DFT results

Within DFT (PBEsol), the (101) surface of anatase TiO2 [I41/amd] (10.5 Å film) is found to have an ionization potential of 7.5 eV. Experimentally, it has an ionisation energy of 8.07 eV ((101) face, photoelectron spectroscopy).

Within HSE06 hybrid DFT, a two-dimensional crystal of SnPO3F [P21/c] (2 layers) is found to have an ionization potential of 7.1 eV.

Within r2SCAN meta-GGA, the (100) surface of rutile MgF2 [P42/mnm] (13.9 Å film) is found to have an ionization potential of 10.0 eV.

Neutral antisite Sb on the Te sublattice (Sb_Te) (3-fold site) in a sheet of Bi2Sb2Se3Te3 (20-atom cell) was studied in r2SCAN meta-GGA (remark: doubtful), where its ionization potential equals 5.3 eV.